Computed values

According to GW (G0W0@PBE), α-NaOH (Cmcm) (+1.5% biaxial strain in the (001) plane) has a computed E_gap of 5.84 eV.
At the BLYP level, E-phase TiNiSi (+1.5% uniaxial strain along [010]) shows a computed E_gap of 0.00 eV.
According to LDA, CaTl2Si2 (P4mm) (on the lattice of CaIn2Si2) has a computed E_gap of 0.00 eV.
According to GW (G0W0@PBE), HfSi3O8 (C2/m) has a computed E_gap of 5.71 eV.
According to r2SCAN, MgCu2 (Fd-3m) has a computed E_gap of 0.00 eV. When it is measured, the band gap is 0 eV (metallic, no gap).
At the PBE level, a sheet of MoSeTe shows a computed E_gap of 1.27 eV.
At the PBE+D3 level, InAlSe2 (Cm) (+1% uniaxial strain along [100]) shows a computed E_gap of 1.01 eV.
At the GW (G0W0@LDA) level, omeiite (OsAs2) (Pnnm) shows a computed E_gap of 0.91 eV. Measurements on OsAs2 (Pnnm) find an optical gap of 0.9 eV (298 K, diffuse reflectance).
At the PBEsol level, GaAl3O6 (Cm) shows a computed E_gap of 3.39 eV. In experiments on GaAl3O6 (alloy, R-3c), the band gap is 7.88 eV (film, XPS energy-loss onset).
According to HSE06@PBE, In2AlN3 (Cm) has a computed E_gap of 1.57 eV.
At the optB88-vdW level, WN2 (P-6m2) (+2% uniaxial strain along [1-100], other dimensions held) shows a computed E_gap of 1.08 eV.
At the PBE level, zincblende AgI (-3% biaxial strain in the (001) plane) shows a computed E_gap of 1.29 eV. In the lab, unstrained AgI (zincblende, F-43m) shows a band gap of 2.8 eV.
According to r²SCANh, Na2AgAl3O6 (C2/m) (C2/m order with 67% unlike pairs) has a computed E_gap of 3.68 eV.
According to PBEsol, TbYNi4 (F-43m) (+1% biaxial strain in the (001) plane) has a computed E_gap of 0.00 eV.
According to GW (G0W0@PBE), PbSiC2 (P6_3mc) has a computed E_gap of 1.34 eV.
At the PBEsol level, MoTiCr2N4 (P2/m) (on the lattice of HfTiCr2N4) shows a computed E_gap of 0.00 eV.
At the HSEsol level, MgScGaC2 (P-4m2) (remark: doubtful: the step to a band edge, which was taken from another method's bands, may not hold here) shows a computed E_gap of 1.20 eV.
According to PBE, NiAs-type CrTe (P6_3/mmc) (-1.2% biaxial strain in the (11-20) plane) has a computed E_gap of 0.00 eV. When unstrained CrTe (B8_1 (NiAs type), P63/mmc) is measured, the band gap is 0 eV (metallic, no gap).
According to GW (G0W0@PBE), LiNO3 (R-3c) (+1% uniaxial strain along [11-20]) has a computed E_gap of 6.68 eV.
According to r²SCAN+rVV10, SbTaAs2I2 (P-6m2) has a computed E_gap of 0.00 eV.
At the LDA level, Li2TaNbO6 (P4/m) shows a computed E_gap of 1.94 eV.
At the PBEsol level, RuFe3Pb4 (R3) (on the lattice of RuFe3Sn4) shows a computed E_gap of 0.00 eV.
According to LDA, a sheet of Bi2S3 has a computed E_gap of 0.97 eV.
According to PBE0, WS3 (P4/ncc) has a computed E_gap of 2.09 eV.